DFT results

At the optB88-vdW level, Cd2Mg5O7 (No. 166) (remark: doubtful: it includes the strain energy of another functional's geometry) shows a formation energy of -2.52 eV per atom.

At the GW (G0W0@PBE) level, Ga2NaKTe4 (No. 97) (+2% [110] uniaxial strain) shows a calculated band gap of 1.12 eV.

At the DFT (PBE) level, Heusler Ru2MnSi (No. 225) shows a net magnetic moment of 0.75 μB per atom.

According to PET-OMat-S (machine-learned potential), Zn4Hg4S7Se (No. 156) (-3% [0001] uniaxial strain) (remark: without LO-TO splitting) has a highest zone-center phonon frequency of 323 cm⁻¹.

According to DFT (PBEsol), MnP-type nickel monosilicide (No. 62) ((001) biaxial strain, ε = -0.8%) has a longest distance from Si to its first shell of neighbours of 2.638 Å and a strain normal to the (001) plane of 0.908 %.

According to DFT (PBEsol), CdMnTe2 (No. 160) (under 0.5 GPa pressure) (remark: not the ground state) has a net magnetic moment of 1.25 μB per atom.

At the r2SCAN meta-GGA level, PbAl (No. 166) shows a density of states within about 0.2 eV of the Fermi level of 0.460 states/eV per atom and a mean Fermi velocity of 12.99 10⁵ m/s.

According to HSE06@PBE, HfSi4C5 (P3m1) has a calculated band gap of 2.04 eV.

According to DFT (PBE), a sheet of MnFeP2S6 has an ionization potential of 5.24 eV.

According to DFT (PBE), L10 CuNi (No. 123) has a formation energy of 0.05 eV per atom.

According to GFN1-xTB (tight binding), Ti4C3N (No. 166) ((0001) biaxial strain, ε = +0.75%) has an energy relative to the unstrained cell of 1.712 meV/atom and a mean in-plane stress, positive in tension of 3.488 GPa.

At the LAK level, SrCdSn2 (Amm2) (remark: doubtful: it includes the strain energy of another functional's geometry) shows a formation energy of -0.16 eV per atom.

At the r²SCAN+D3(BJ) level, ReNbS2Te2 (No. 31) ((001) biaxial strain, ε = -1.2%) shows a lattice constant a of 3.317 Å, a lattice constant b of 5.991 Å, a lattice constant c of 13.24 Å, a density of 7.551 g/cm³, a mean distance to the nearest neighbour of 2.521 Å and a shortest distance from Nb to its first shell of neighbours of 2.410 Å.

At the r2SCAN meta-GGA level, RuVO4 (No. 65) shows a density of states within about 0.2 eV of the Fermi level of 0.510 states/eV per atom.

According to DFT (PBE), a sheet of Ta3SnSe8 (on the lattice of Ti3SnSe8) has a density of states within about 0.2 eV of the Fermi level of 0.498 states/eV per atom.

According to GFN1-xTB (tight binding), zinc-blende InP (F-43m) has a bulk modulus of 68 GPa. Measurements on it find a bulk modulus of 71 GPa (from measured elastic constants).

According to PET-OMat-S (machine-learned potential), InSc3Y4N8 (No. 10) has a formation energy of -1.56 eV per atom.

At the MACE-MPA-0 (machine-learned potential) level, α-MoSi2 (I4/mmm) (-1.5% biaxial strain in the (110) plane) shows a volume of 13.3 Å³ per atom. As measured, unstrained MoSi2 (I4/mmm) has a volume of 13.42 Å³/atom (diffraction).

At the PBE+D3(BJ) level, InGa3Se2S2 (P3m1) shows a calculated smallest direct gap of 0.981 eV.

At the DFT (PBEsol) level, KCNSe (Pbcm) shows a formation energy of -0.29 eV per atom.

According to GW (G0W0@PBE), MoWS2Se2 (No. 156) (under 2 GPa pressure) has a calculated smallest direct gap of 1.657 eV. When MoWS2Se2 (alloy, P63/mmc) is measured, the optical gap is 1.74 eV (nanostructure, UV-Vis absorbance).

At the MS2 level, Zn3Cd3S5Se (No. 156) (remark: doubtful: it includes the strain energy of another functional's geometry) shows a formation energy of -0.68 eV per atom.

At the DFT (PBEsol) level, HgCdTe2 (No. 160) shows a volume of 34.4 Å³ per atom.

According to GFN1-xTB (tight binding), Ti3TaSe8 (No. 164) ((0001) plane strained biaxially by +3.6%, remaining dimensions unchanged) (remark: doubtful: it relaxed to a cell whose proportions differ from the given one's by over 8%) has a density of states within about 0.4 eV of the Fermi level of 0.983 states/eV per atom, an energy relative to the unstrained cell of 19.13 meV/atom and a mean in-plane stress, positive in tension of 3.894 GPa.